We ran DFT-HSE06 on a (110)-oriented surface of Ba4PtAg2 in C2/m (13.5 Å thin film) and found that its calculated band gap is 0.00 eV. We ran DFT-HSE06 on a (100)-oriented surface of SrCa4S5 in C2/m (5.8 Å thin film) and found that its calculated band gap is 1.60 eV. We ran DFT-HSE06 on ScCuS2 in P3m1 and found that its calculated band gap is 1.99 eV. Experimentally, it has a band gap of 1.8 eV (optical absorption). When a (10-11)-oriented film of Ba4Au3 (≈9-Å-thick layer) is calculated with DFT-HSE06, the calculated band gap is 0.00 eV. When Zr2Mo2SiGe in P21/m is calculated with DFT-HSE06, the calculated band gap is 0.00 eV. When the (11-20) surface of LiBaP in P63/mmc (6.7 Å film) is calculated with DFT-HSE06, the calculated band gap is 0.89 eV. We ran DFT-HSE06 on a (110)-oriented surface of Pd5Al6 in C2/m (11.0 Å thin film) and found that its calculated band gap is 0.00 eV. We ran DFT-HSE06 on a (10-10)-oriented surface of FrKI2 in R-3m (12.0 Å thin film) and found that its calculated band gap is 3.26 eV. When a (110)-oriented surface of InSn3Se4 in P4/mmm (11.8 Å thin film) is calculated with DFT-r2SCAN, the calculated band gap is 0.00 eV. We ran optB86b-vdW on Rh2Sn in Pnma and found that its calculated band gap is 0.00 eV. We ran LDA+U on Cs2CdNiF6 in Fm-3m (remark: not the ground state) and found that its calculated band gap is 3.77 eV. When CaMgBi in I4/mmm is calculated with DFT-HSE06, the calculated band gap is 0.00 eV. When a 2D sheet of WReSSe3 in Pmn21 (N = 2 layers) is calculated with HSE03+SOC, the calculated band gap is 0.00 eV. When a (110)-oriented surface of ScHfIrCo in F-43m (9.0 Å thin film) is calculated with DFT (LDA), the calculated band gap is 0.00 eV. We ran DFT (LDA) on a (110)-oriented surface of La6CN2 in P-1 (12.4 Å thin film) and found that its calculated band gap is 0.00 eV. We ran DFT-HSE06 on CsKLiAlH6 in F-43m and found that its calculated band gap is 3.24 eV. We ran PBEsol+DMFT on the (100) surface of MnPt5 in Cmmm (7.7 Å film) and found that its calculated band gap is 0.00 eV. We ran HSEsol on a (100)-oriented surface of Pb4SnSe2Te3 in I4mm (8.9 Å thin film) and found that its calculated band gap is 1.01 eV. We ran DFT (LDA) on a (100)-oriented surface of BaCdAsF in P4/nmm (8.8 Å thin film) and found that its calculated band gap is 0.90 eV. We ran MGGAC on Sc3SnO in P4/mbm and found that its calculated band gap is 0.00 eV. When BiSbSi2O7 in C2 is calculated with evGW@r2SCAN, the calculated band gap is 4.30 eV. We ran r2SCAN0 on Ge2ZrF8 in C2/m and found that its calculated band gap is 6.70 eV. When a (010)-oriented surface of Ag2GaS3 in Cc (6.0 Å thin film) is calculated with HISS, the calculated band gap is 0.00 eV. We ran HISS on a (001)-oriented surface of EuIrSn2 in Cmcm (11.2 Å thin film) and found that its calculated band gap is 0.00 eV. When a (001)-oriented film of PtPd8Sn2 (around 12 Å in thickness, indices relative to the ordered structure's axes) is calculated with DFT-r2SCAN, the calculated band gap is 0.00 eV. When the (0001) surface of NiSn3 in P63/m (5.9 Å film) is calculated with TM, the calculated band gap is 0.00 eV. We ran DFT-r2SCAN on a (11-20)-oriented surface of PtPd5 in P-6m2 (4.1 Å thin film) and found that its calculated band gap is 0.00 eV. We ran DFT-PBEsol on a (11-20)-oriented surface of BaInTeO6 in P312 (5.5 Å thin film) and found that its calculated band gap is 0.00 eV. When a (11-20) film of Zr2WVC4 (about 8 Å thick, with Ta for the outermost Zr) is calculated with DFT-r2SCAN, the calculated band gap is 0.00 eV. We ran DFT-HSE06 on a (101)-oriented surface of Zr2Sn in I4/mmm (13.8 Å thin film) and found that its calculated band gap is 0.00 eV. When a (11-20)-oriented surface of HfPt2O6 in P-31m (10.4 Å thin film) is calculated with HISS, the calculated band gap is 2.45 eV. When a (110)-oriented surface of LaSc2Al3 in P4/mmm (12.2 Å thin film) is calculated with DFT (LDA), the calculated band gap is 0.00 eV.